First-principles data

MgGeN2 [R3m], +1% uniaxial strain along [0001] by r²SCAN50 => theoretical band gap 4.66 eV [experimental value: MgGeN2 (Pna21): band gap = 4.28 eV (film, optical transmittance)]